Simulation summary

V4Co5P5 [#82] by r²SCAN → mean atomic volume 13.1 Å3/atom
Ti2TaNbCo12 [#123] by r²SCAN → mean atomic volume 11.4 Å3/atom
As2Ga2S3Te3 [R3m] by rev-vdW-DF2 → mean atomic volume 23.4 Å3/atom
C4H8I4Sn [#114] by HSE06+D3 → mean atomic volume 19.6 Å3/atom [measured: volume 19.25 Å³/atom (298 K, diffraction)]
Au7AgPdSn3 [#44] by GGA-PBEsol → mean atomic volume 18.1 Å3/atom
CuGaO2 [C2] by GGA-PBEsol (remark: doubtful: a label or description may not fit the structure that was computed) → mean atomic volume 11.6 Å3/atom [measured: CuGaO2 (R-3m): volume 11.32 Å³/atom (diffraction)]
Nb3CuFe2 [#123] by GGA-PBEsol (remark: doubtful: it relaxed to a cell whose proportions differ from the given one's by over 8%) → mean atomic volume 14.2 Å3/atom
Cd3HgS2Te2 [#160] by GGA-PBEsol → mean atomic volume 29.3 Å3/atom
HgTlN3O6 [#146] by HSE → mean atomic volume 15.3 Å3/atom
Cd2GeSe4 [Aem2] by MACE-MPA-0 (machine-learned potential) → mean atomic volume 28.7 Å3/atom
PdNiInBi [#99] by SevenNet-0 (machine-learned potential) → mean atomic volume 19.7 Å3/atom
Sr3Ag4Si2 [#12] by GGA-PBEsol → mean atomic volume 24.9 Å3/atom
NaLi2LaBi2 [#164] by PET-OMAD-S (machine-learned potential) → mean atomic volume 25.3 Å3/atom
Ga6N3PAs2 [#156] by r²SCAN → mean atomic volume 16.3 Å3/atom
Y2P [#129] by rMS-RPBEl → mean atomic volume 23.7 Å3/atom
CoO [#216], parallel spins by GGA-PBEsol → mean atomic volume 10.3 Å3/atom [measured: CoO (Fm-3m): volume 9.68 Å³/atom (diffraction)]
CaMg2Pt [#63] by SevenNet-l3i5 (machine-learned potential) → mean atomic volume 23.0 Å3/atom
MgPt8 [#139] by MACE-MPA-0 (machine-learned potential) → mean atomic volume 15.5 Å3/atom
Ga2Al2BAs5 [#160] by GGA-PBEsol → mean atomic volume 21.0 Å3/atom
Ba2ZrTiO6 [#123] by GGA-PBEsol → mean atomic volume 13.6 Å3/atom
CoPd2IrGe8 [#5] by GGA-PBEsol → mean atomic volume 16.1 Å3/atom
U3Si [#140], +2.4% biaxial strain parallel to (100) by GGA-PBEsol → mean atomic volume 19.0 Å3/atom [measured: unstrained U3Si (I4/mcm): volume 19.77 Å³/atom (diffraction)]
La2AuAgSi2 [#187] by GGA-PBEsol → mean atomic volume 22.6 Å3/atom
Au2Ag2Ga [#127] by r²SCAN → mean atomic volume 18.6 Å3/atom